Calculated properties

1. α-Ga$_{2}$O$_{3}$, -1% (11$\bar{2}$0) biaxial strain: GFN1-xTB (tight binding) volume per atom 10.3 Å³/atom; vs lab value: unstrained Ga2O3 (C2/m): volume 10.44 Å³/atom (273 K, diffraction)
2. alpha-NiS: GGA-PBE volume per atom 13.4 Å³/atom; vs lab value: volume 13.60 Å³/atom (diffraction)
3. MgHfSi$_{2}$O$_{7}$ (C2), +2.4% (010) biaxial strain: GGA-PBEsol harmonic mean of the directional hole effective masses 2.381 m0
4. Ta$_{2}$SiTe$_{2}$, freestanding sheet: GGA-PBEsol ⟨d$_{NN}$⟩ 2.629 angstrom, thickness d from the bottommost to the topmost atom 6.394 angstrom, a-axis lattice constant 3.667 angstrom, Te-site bond length averaged over the 3 nearest neighbours 2.823 angstrom
5. FeCrO$_{4}$, freestanding sheet, uniaxial strain of +3% in the sheet plane, transverse to the shortest primitive vector: GGA-PBE calculated band gap 0.00 eV
6. Sc$_{2}$YN$_{3}$ (I4/mmm): GGA-PBE K$_{0}$ 177 GPa
7. LiNbO$_{3}$ (C2/m): SevenNet-l3i5 (machine-learned potential) volume per atom 12.9 Å³/atom; vs lab value: LiNbO3 (R3c): volume 10.62 Å³/atom (diffraction)
8. CdZn2S2Se (Imm2), on the lattice of MgZn2S2Se: GGA-PBEsol minimum optical phonon frequency ω$_{min}$ at the Γ point (imaginary modes negative) 53.30 cm⁻¹
9. LiScHfZrO$_{6}$ (I$\bar{4}$): SevenNet-l3i5 (machine-learned potential) E$_{f}$ -3.02 eV per atom
10. TlTaSe4 (P-6m2): LDA (remark: doubtful: it includes the strain energy of another functional's geometry) E$_{f}$ -0.22 eV per atom
11. ZrO2 (P42/nmc), -0.5% uniaxial strain along [110]: GGA-PBE E(ε) − E(0) 0.352 meV atom⁻¹, uniaxial normal stress (compression negative) -1.933 GPa
12. rock-salt SnSb (Fm-3m), +2.4% biaxial strain in the (001) plane: GGA-PBEsol N(E) within ~0.2 eV of E$_{F}$ 0.481 states/eV per atom, average electron speed at the Fermi level 12.88 10⁵ m/s, E(ε) − E(0) 14.82 meV atom⁻¹, mean in-plane stress σ$_{∥}$ (positive = tensile) 3.223 GPa
13. ordered Ge$_{0.5}$Si$_{0.5}$O$_{2}$ (Cmmm), +1% strain applied along the [010] axis: GGA-PBEsol calculated band gap 2.58 eV
14. In2BiSbTe4 (C2/m): GGA-PBEsol E$_{f}$ -0.20 eV per atom
15. SnS$_{2}$ (I$\bar{4}$2d): LAK (remark: doubtful: it includes the strain energy of another functional's geometry) structural energy difference relative to the Fd$\bar{3}$m form 27.38 meV atom⁻¹
16. CdHgSTe (P3m1): r2SCAN+D3(BJ) volume per atom 29.8 Å³/atom